Calculated properties

Ag$_2$PbGeCl$_6$ (R3) | SevenNet-0 (machine-learned potential) | volume per atom 29 A^3/atom
LiMgAlO$_3$ (Imm2) | PET-OMat-S (machine-learned potential) | Tr(κ$_L$)/3 at room temperature 17.67 W/(m K) | direction-averaged lattice contribution to the thermal conductivity at room temperature with every element isotopically pure 17.97 W/(m K)
zinc-blende beryllium sulfide, +2% uniaxial strain along [001] | PET-OMat-S (machine-learned potential) | lowest optical-branch frequency at the BZ center (negative for an imaginary mode) 548.3 cm-1
LuBi3O4Br4 (I4mm) | rVV10 | volume per atom 21 A^3/atom
hcp Ru (P63/mmc) | PET-OMAD-S (machine-learned potential) (remark: without LO-TO splitting) | maximum zone-center phonon frequency (no LO-TO splitting) 254 cm-1
MgHfZrIn$_3$ (I4/mmm) | GGA-PBEsol | computed band-gap energy 0.0 eV
Sn2HfGeN4 (Cm) | HSE06 | computed direct band gap 2.258 eV
Mg2SiO4 (P-3m1), +3.6% uniaxial strain along [11-20] | rigid-ion Morse (force field) | volume per atom 11 A^3/atom [measured: unstrained Mg2SiO4 (Pnma): volume 10.34 Å³/atom (296 K, diffraction)]
Al$_4$N$_3$P (P$\bar{4}$3m) | GGA-PBEsol | empirically estimated Vickers hardness 12.42 GPa | polycrystalline longitudinal elastic wave velocity v$_l$ 9.444 km s⁻¹ | S-wave velocity of the polycrystalline material 5.257 km s⁻¹ | Debye temperature from elastic constants 748.6 K
VIrCo (P63/mmc) | HSE06 | density of states within about 0.2 eV of the Fermi energy 0.432 states/eV per atom
rock-salt ZrC (Fm-3m) | LDA | density of states within about 0.2 eV of the Fermi energy 0.155 states/eV per atom | avg. Fermi velocity v$_F$ 5.568 10⁵ m/s
L21 TiCo$_2$Al, -1% uniaxial strain along [110] | SevenNet-l3i5 (machine-learned potential) | volume per atom 12 A^3/atom